Task: estimate the PW91 result for MnZn3 (space group Pm-3m) (on the lattice of MnNi3).
Answer: magnetization M 0.43 μ_B/atom

Task: estimate the MACE-MPA-0 (machine-learned potential) result for Ce2 Cl2 Mn1 N2 (space group I4/mmm).
Answer: lowest q = 0 optical phonon frequency ν_opt (minus sign if imaginary) 73.07 cm-1

Q: What does optB88-vdW give for tetragonal barium peroxide (space group I4/mmm) ([100] axis strained uniaxially by -1%)?
A: The CBM effective mass is 0.57 m₀.

Q: What does PET-OMAD-S+D3(BJ) (machine-learned potential) give for Ba3 O5 Ti1 (space group I4/mcm) (biaxially strained by -0.5% in the (110) plane)?
A: The energy difference ΔE with respect to the unstrained lattice is 0.355 meV atom⁻¹ and the average in-plane stress (tensile positive) is -0.710 GPa.

Q: What does LDA give for cubic sodium thioantimonate?
A: The volume is 21.4 Å³/atom.
In experiments on Na3SbS4 (P-421c), the volume is 23.39 Å³/atom (diffraction).

Task: estimate the LDA result for Bi1 Ga1 Lu2 O6 (space group P-6m2).
Answer: formation energy -2.75 eV atom⁻¹

Q: What does GFN1-xTB (tight binding) give for C5 Mo1 Ti4 (space group R-3m)?
A: The volume is 9.9 Å³/atom.

Q: What does PET-OMat-S (machine-learned potential) give for PtNi2Cu (space group P-6m2) (remark: without LO-TO splitting)?
A: The highest optical phonon frequency at Γ is 263 cm-1.

Q: What does PET-OMat-S (machine-learned potential) give for ordered Ge0.25Si0.75O2 (space group Immm)?
A: The volume is 8.5 Å³/atom.

Task: estimate the r2SCAN result for Co1 Hg1 O2 (space group Pna21).
Answer: maximum local spin moment 2.620 μB

Task: estimate the LDA result for Al1 P3 Sc2 (space group P-6m2).
Answer: volume 17.4 Å³/atom

Q: What does PET-MAD-S 1.6 (machine-learned potential) give for CsCl-type LaAg (space group Pm-3m)?
A: The polycrystalline P-wave velocity is 2.885 km s⁻¹, the polycrystalline transverse sound velocity is 1.054 km s⁻¹ and the θ_D from elastic constants is 118.2 K.
In the lab, it shows a Debye temperature of 125 K (cubic, calorimetric).